At the HSE03 level, a (110)-oriented RhSn$_4$ surface (I4$_1$/acd) (slab thickness = 4.4 Å) shows a computed band gap of 0.00 eV.
According to DFT-HSE06, the (100) surface of Hg3SSe2 (Cmc21) (6.4 Å film) has a computed band gap of 1.92 eV.
At the HISS level, a (100)-oriented Ni$_2$P$_2$Sr surface (I4/mmm) (slab thickness = 11.7 Å) shows a computed band gap of 0.00 eV. In the lab, bulk Ni2P2Sr (phase not stated) shows a band gap of 0 eV (a metal, no gap).
According to DFT-PBEsol, AgAuCa$_6$ (I4/mmm) has a computed band gap of 0.00 eV.
At the DFT-r2SCAN level, Cu2ScAlS2Se2 (C2) shows a computed band gap of 1.63 eV.
At the WC level, BPSi$_2$ (I-42d) shows a computed band gap of 0.26 eV.
According to DFT-HSE06, cadmium metastannate (P2$_1$/m) has a computed band gap of 2.49 eV. When CdSnO3 (Pnma) is measured, the optical gap is 3.0 eV (at an unstated temperature).
At the DFT-HSE06 level, a thin (110)-oriented layer of AgPdSr$_2$ (ca. 13 Å thick, outermost silver exchanged for gold) shows a computed band gap of 0.00 eV.
At the MS0 level, a (010)-oriented rubidium tin trichloride surface (Amm2) (slab thickness = 11.4 Å) (remark: doubtful: the cells may differ in a second way, such as a distortion that only some of them made, so their differences needn't come from the stated change) shows a computed band gap of 2.67 eV.
According to DFT (LDA), MoTi$_4$V (Amm2) has a computed band gap of 0.00 eV.
According to DFT-HSE06, a thin (100)-oriented layer of GeLa$_2$Pd$_2$ (slab thickness of about 11 Å, surface indexed in the ordered cell) has a computed band gap of 0.00 eV.
According to DFT-HSE06, a (010)-oriented CdHgMgS$_3$ surface (Imm2) (slab thickness = 4.1 Å) has a computed band gap of 2.84 eV.